First-principles data

| Formula | Space group | Case | Theory | Cell volume per atom [Å3/atom] | lab value |
|---|---|---|---|---|---|
| bismuth orthoniobate (BiNbO4) | Cmc21 | - | AM05 | 14 | BiNbO4 (P-1): volume 13.55 Å³/atom (diffraction) |
| cubic Laves phase TaCr2 | - | - | DFT-LDA | 13 | TaCr2 (P63/mmc): volume 14.11 Å³/atom (diffraction) |
| BiAsS3 | Pmn21 | - | PET-OMAD-S+D3(BJ) (machine-learned potential) | 21 | - |
| In3As2Sb | Cmc21 | - | GGA-PBEsol | 30 | - |
| ordered LiNbSe1.5S0.5 | P3m1 | - | r2SCAN0+SOC | 17 | - |
| ordered Mg0.5Zn0.5BeS2 | P-42m | (001) biaxial strain, ε = -1% | SevenNet-0 (machine-learned potential) | 18 | - |
| NiCu3Ag | Cm | - | GGA-PBEsol | 12 | - |
| CdSn4SeTe4 | I4mm | - | optB88-vdW | 32 | - |
| α-diantimony tritelluride | - | under uniaxial strain of -0.8% in the [1-100] direction | rVV10 | 34 | unstrained Sb2Te3 (R-3m): volume 31.24 Å³/atom (diffraction) |
| Tl2HSBr | P4mm | - | r²SCAN | 26 | - |
| beta-W-type Nb3In | - | - | OFR2 | 18 | volume 18.64 Å³/atom (diffraction) |
| Ag2CdHfS2Te2 | Fmm2 | - | r²SCAN | 29 | - |
| SrPtPdZn | R3m | - | r²SCAN | 22 | - |
| B8 magnesium telluride | - | (11-20) biaxial strain, ε = +1.5% | DFT-LDA | 26 | unstrained MgTe (P63mc): volume 32.42 Å³/atom (diffraction) |
| ordered Li3As0.5Sb0.5 | P-6m2 | - | GGA-PBEsol | 17 | - |
| Hf3SnO8 | I-42m | (001) biaxial strain, ε = +1.2% | PET-OMat-S (machine-learned potential) | 12 | - |